DFT results

With HSE, we obtain for AsKSn [P63mc] a theoretical electronic band gap of 0.9 eV. Measurements on it find an optical gap of 0.65 eV (from a Tauc plot for an indirect gap, at an unstated temperature, by diffuse reflectance).
With GGA-PBE, we obtain for the neutral tantalum self-interstitial in M'-yttrium orthotantalate (simulation box of 24 atoms) a largest atomic shift in the host crystal of 0.290 Å.
Calculations on HfO6SiSn [P2] with RPBE (remark: doubtful) yield a hole effective mass mh* harmonically averaged over directions of 4.029 mₑ.
Calculations on O substituting for N (next to 3 Ge) in Ge3Si3N8 [P-6] (6.25% O) with GGA-PBEsol (remark: doubtful) yield a net magnetic moment of the simulation cell (spin only) of 0.332 μB and a largest local spin magnetic moment μ_spin of 0.034 μB.
Calculations on an Al2GaInP4(010) slab [Cm] (4.0 Å thick film) with GGA-PBE yield an ionization energy of 5.8 eV.
Calculations on the (11-20) surface of MoSiC2 [P63mc] (6.2 Å film) with PET-OMAD-S (machine-learned potential) yield a surface energy of 2.0 J/m^2.
Calculations on a zinc-blende cadmium(II) selenide(110) slab [F-43m] (13.2 Å thick film) with revPBE yield a conduction band minimum below the vacuum level of 4.4 eV. Measurements on CdSe (wurtzite, P63mc) find an electron affinity of 4.95 eV (300 K).
Calculations on C2PbSi [P3m1] with HSE yield a theoretical minimum direct energy gap of 1.454 eV.
Calculations on a LISe(010) slab [Pna21] (8.6 Å thick film) with GGA-PBE yield an average nearest-neighbor distance of 2.538 Å, a z_max − z_min of the slab's atomic positions of 6.971 Å and a shortest nearest-neighbor distance of 2.469 Å.
With GGA-PBE, we obtain for lithium substituting for zinc (site 2 of 2) in P2S8Zn3 [P-4n2] (on 1 of 6 sublattice sites) a theoretical largest energy gap near the Fermi level of 2.439 eV and a theoretical occupied-unoccupied gap of 0.000 eV. As measured, undoped P2S8Zn3 (P-4n2) has a band gap of 3.12 eV (optical).
With GGA-PBEsol, we obtain for a HgMg3STe3(11-20) slab [P3m1] (11.1 Å thick film) a surface energy of 0.2 J/m^2.
Calculations on zinc substituting for boron in boron antimonide [F-43m] (on 1 of 27 sublattice sites) with GGA-PBEsol yield an a-axis length of 5.262 Å, a doped-site bond distance d_avg, averaged over the 4 nearest neighbours of 2.442 Å and an atomic volume change ΔΩ/Ω0 of 1.665 %.
With GGA-PBEsol, we obtain for N substituting for C in Si3C2Ge [I-4m2] (1 in 10) an electronic density of states near the Fermi level (within about 0.4 eV) of 0.218 states/eV per atom.
With PBE+D3(BJ), we obtain for the (010) surface of CuSn4 [Ccce] (12.1 Å film) a theoretical electronic band gap of 0.0 eV.
Calculations on a sheet of MoSeTe [R3m] (layer count 3) with optB86b-vdW (remark: doubtful) yield a conduction band minimum below the vacuum level of 5.4 eV.
Calculations on a neutral silver antisite on the copper site in AgCuIn4 [I422] (simulation box of 24 atoms) with r²SCAN yield an electronic density of states near the Fermi level (within about 0.4 eV) of 0.350 states/eV per atom.